Simulation summary

With optB88-vdW, we obtain for elpasolite K₂NaAlF₆ an atomic volume of 13 A^3/atom. As measured, it has a volume of 13.36 Å³/atom (diffraction).
With r²SCAN, we obtain for antifluorite Na2Se (Fm-3m) (+0.5% biaxial strain in the (111) plane) an atomic volume of 26 A^3/atom. Measurements on unstrained Na2Se (Fm-3m) find a volume of 26.31 Å³/atom (diffraction).
With GGA-PBEsol, we obtain for gamma-MgAgSb an atomic volume of 23 A^3/atom. In the lab, MgAgSb (I-4c2) shows a volume of 22.27 Å³/atom (diffraction).
Calculations on CaAl2Si2-type BaCd2As2 (P-3m1) with GGA-PBE yield an atomic volume of 28 A^3/atom.
Calculations on C54 TiSi2 (Fddd) with BLYP yield an atomic volume of 15 A^3/atom. As measured, it has a volume of 14.14 Å³/atom (diffraction).
Calculations on rock-salt LaP (external pressure of 4 GPa) with DFT-LDA yield an atomic volume of 25 A^3/atom. When LaP (Fm-3m) at ambient pressure is measured, the volume is 27.18 Å³/atom (diffraction).
Calculations on tetragonal PbTiO₃ (external pressure of 10 GPa) with GGA-PBEsol yield an atomic volume of 12 A^3/atom. As measured, PbTiO3 (P4mm) at ambient pressure has a volume of 12.62 Å³/atom (298 K, diffraction).
With GGA-PBE, we obtain for tetragonal WRuN (P4/nmm) an atomic volume of 12 A^3/atom.